DFT results

crystal & symmetry & case & functional & remark & result & measured \\
\hline
monoclinic Sr2N2Cl & C2/c, No. 15 & (001) in-plane biaxial strain of -3%, no out-of-plane cell relaxation & PBEsol & - & minimum optical phonon frequency ω_min at the Γ point (imaginary modes negative) 91.80 cm^-1 & - \\
monoclinic Ga2AlPO7 & Cm, No. 8 & - & r2SCAN+D3(BJ) & - & calculated band gap Eg 4.8 eV & - \\
In2Se & Cmcm & - & r2SCAN+SOC & - & formation energy per atom -0.4 eV atom⁻¹ & - \\
orthorhombic NbInTlKTe4 & I222, No. 23 & - & LAK & doubtful: it includes the strain energy of another functional's geometry & formation energy per atom -0.6 eV atom⁻¹ & - \\
rhombohedral Y3In2Sc2N7 & R3m, No. 160 & - & r2SCAN+D3(BJ)-ATM & - & directional harmonic mean hole mass ⟨1/mh*⟩⁻¹ 0.629 m0 & - \\
AlV2C MAX phase & P63/mmc, No. 194 & uniaxial [1-100] strain of +4.5% & HSE06 & - & average DOS within approximately ±0.2 eV of the Fermi level 0.443 states/eV per atom; elastic strain energy 20.68 meV atom⁻¹; uniaxial tensile stress (negative in compression) 12.34 GPa & - \\
triclinic SiO2 & P1, No. 1 & - & PBEsol & - & average volume per atom 17 Å3/atom & volume = 14.74 Å³/atom (diffraction) \\
monoclinic In2AsAlSb4 & Pm, No. 6 & - & LDA & - & average volume per atom 32 Å3/atom & - \\
HfZrMoGa & P4mm & - & HSE06 & - & calculated band gap Eg 0.0 eV & - \\
rhombohedral In4NP3 & R3m, No. 160 & +3% (0001) biaxial strain & r2SCAN+SOC & doubtful: the average over energy may be far from the value at the Fermi level itself, and can even change the other way & average DOS within approximately ±0.2 eV of the Fermi level 0.040 states/eV per atom & - \\
monoclinic Ti4C3 & C2/m, No. 12 & lattice parameters set to V4C3 values & HSE06 & - & calculated band gap Eg 0.0 eV & - \\
tetragonal RhMnCaP2 & I-4m2, No. 119 & uniaxial [100] strain of -1% & HSE06 & - & average DOS within approximately ±0.2 eV of the Fermi level 0.259 states/eV per atom; elastic strain energy 1.226 meV atom⁻¹; uniaxial tensile stress (negative in compression) -2.659 GPa & - \\
trigonal BeMgPH & P3m1, No. 156 & - & MACE-MPA-0 (machine-learned potential) & - & incompressibility 61 GPa & - \\
TiMoS3Se & P3m1 & - & GFN1-xTB (tight binding) & doubtful: it relaxed to a cell whose proportions differ from the given one's by over 8%; without LO-TO splitting & highest Γ-point phonon frequency 360 cm^-1 & - \\
tetragonal SrCsH2F & P4/mmm, No. 123 & - & LDA & without LO-TO splitting & highest Γ-point phonon frequency 1143 cm^-1 & - \\
cubic W2Ta & Fd-3m, No. 227 & - & HISS & - & calculated band gap Eg 0.0 eV & - \\
tetragonal SnCaN2 & P4/nmm, No. 129 & - & r2SCAN & without LO-TO splitting & highest Γ-point phonon frequency 725 cm^-1 & - \\
tetragonal Ca3BeO4 & I-42m, No. 121 & - & r2SCAN & - & minimum optical phonon frequency ω_min at the Γ point (imaginary modes negative) 155.0 cm^-1; average ε∞ 3.441; directionally averaged long-wavelength refractive index 1.855; ne − no -0.027 & - \\
monoclinic Y4GeO8 & C2/m, No. 12 & - & r2SCAN+rVV10 & doubtful & directional harmonic mean hole mass ⟨1/mh*⟩⁻¹ 7.748 m0 & - \\
monoclinic Ni2Co2Cr & C2/m, No. 12 & - & mBEEF & doubtful: it includes the strain energy of another functional's geometry & mixing energy relative to CrCo4 and CrNi4 in the I4/m structure 61.82 meV atom⁻¹ & - \\
monoclinic Ga2InAg3O6 & C2/m, No. 12 & - & PBEsol+D3(BJ) & doubtful: it includes the strain energy of another functional's geometry & formation energy per atom -1.2 eV atom⁻¹ & - \\
Zr4CuPdAs6 & I-42m & - & r2SCAN+SOC & - & formation energy per atom -0.9 eV atom⁻¹ & - \\
KBiSTe & R3m & - & GW (G0W0@r2SCAN) & - & calculated minimum direct energy gap 2.294 eV & - \\
Na4AlInI6 & C2/m & - & PET-OMat-S (machine-learned potential) & - & formation energy per atom -1.0 eV atom⁻¹ & - \\
tetragonal RhMg2 & I4/mcm, No. 140 & - & BEEF-vdW & - & average DOS within approximately ±0.2 eV of the Fermi level 0.357 states/eV per atom & - \\
monoclinic Nb2TiN3 & Cm, No. 8 & - & PBEsol+DMFT & - & calculated band gap Eg 0.0 eV & - \\
tetragonal Si5CGe4 & I-4m2, No. 119 & - & LAK & doubtful: it includes the strain energy of another functional's geometry & formation energy per atom 0.3 eV atom⁻¹ & - \\
trigonal SnO2 & P-3m1, No. 164 & - & HSE06+D3(BJ) & - & minimum optical phonon frequency ω_min at the Γ point (imaginary modes negative) 429.7 cm^-1 & - \\
tetragonal MgRbSb & P4/nmm, No. 129 & at 0.5 gigapascals & PBEsol & - & minimum optical phonon frequency ω_min at the Γ point (imaginary modes negative) 63.57 cm^-1 & - \\
monoclinic Cd3MgCa2Sb4 & Cm, No. 8 & - & PBEsol & - & formation energy per atom -0.5 eV atom⁻¹ & - \\
Zn2TeSe & Cm & +2.4% biaxial strain in the (001) plane & PBEsol & doubtful & εs 10 & - \\
rhombohedral Al5P2Sb3 & R3m, No. 160 & lattice parameters set to Ga5P2Sb3 values & PBE0-1/3 & - & calculated band gap Eg 2.2 eV & - \\